| crystal | symmetry | system | functional | remark | result | experiment |
|---|---|---|---|---|---|---|
| SrPt2Si | No. 180 | (11-20) face, film thickness 7.2 Å | MS0 | doubtful: it includes the strain energy of another functional's geometry | surface energy 1.4 J/m² | - |
| SrSb2Se4 | Fdd2 | - | HSE06 | - | computed largest energy gap near the Fermi level 1.843 eV; computed HOMO-LUMO gap 1.843 eV | - |
| hashemite (barium chromate) | - | substitutional W impurity at the Cr site, 1 out of 8 | PBEsol | - | computed largest energy gap near the Fermi level 2.914 eV; computed HOMO-LUMO gap 2.914 eV | undoped BaCrO4 (Pnma): band gap = 2.6 eV |
| ZrOTe | No. 129 | substitutional Se impurity at the Te site, 1 out of 8 | LDA | - | computed largest energy gap near the Fermi level 0.567 eV; computed HOMO-LUMO gap 0.567 eV | - |
| Co5Ge3 | No. 193 | substitutional Pb impurity at the Ge site, 1 out of 12 | PET-OMat-S (machine-learned potential) | - | ΔE_sub 2.4 eV | - |
| pyrite-type GeN2 | No. 205 | (110) face, film thickness 5.0 Å | LDA | - | work function Φ 5.3 eV | - |
| ScTeSe4 | No. 12 | two-dimensional crystal, thickness of 2 layers | LDA | - | work function Φ 6.2 eV | - |
| ordered Cd0.8Hg0.2Te | No. 8 | (010) face, film thickness 4.6 Å | HSE06 | - | computed band-gap energy 2.5 eV | bulk Cd0.8Hg0.2Te (alloy, F-43m): band gap = 1.05 eV (300 K, optical transmission) |